Formula; Space group; System; Method; Remark; Result; experiment
TiHfN2; R-3m; -; TM; -; calculated band gap 0.00 eV; -
GaInNa2Te4; I-42m; -; HSE06; -; energy of formation -0.68 eV per atom; -
Pt3Mn5; P4/mmm; -; r²SCAN; doubtful: it includes the strain energy of another functional's geometry; energy of formation -0.37 eV per atom; -
SnCd3SeTe3; Amm2; +3% shear strain between [100] and [010]; r²SCAN; -; "energy relative to the unstrained cell 0.983 meV/atom; shear stress 0.316 GPa"; -
TiSe2 (titanium diselenide); P6_3/mmc; -; GFN1-xTB (tight binding); doubtful: it relaxed to a cell whose proportions differ from the given one's by over 8%; density of states within about 0.2 eV of the Fermi level 1.672 states/eV per atom; -
HfZr2TiO8; C222; -; MS2; -; calculated band gap 3.38 eV; -
LaTlInSbSe4; P2/m; -; r²SCAN; -; calculated band gap 0.22 eV; -
BaSbO3; C2/m; +2.25% uniaxial strain along [001]; r²SCAN; -; "energy relative to the unstrained cell 3.798 meV/atom; uniaxial stress, positive in tension 3.704 GPa"; -
CrPdS4; P2/m; -; r2SCAN+rVV10; -; "density 4.552 g/cm³; mean distance to the nearest neighbour 2.366 Å; lattice constant a 4.999 Å; lattice constant b 3.497 Å; lattice constant c 5.982 Å; β of the conventional cell 90.24 °"; -
Ta2PtSiGe; I4/m; -; PET-OMat-S (machine-learned potential); -; "elastic constant C44 108.0 GPa; Poisson's ratio (Hill average) 0.343; longitudinal speed of sound in a polycrystal 4.502 km/s; transverse speed of sound in a polycrystal 2.199 km/s; elastic Debye temperature 292.8 K"; -
Tl5Br4I; C2/m; -; PET-MAD-S 1.6 (machine-learned potential); -; energy of formation -1.04 eV per atom; -
NaLiSO4; I-4; -; PBEsol; -; volume 13.6 Å³ per atom; NaLiSO4 (P31c): volume = 11.83 Å³/atom (296 K, diffraction)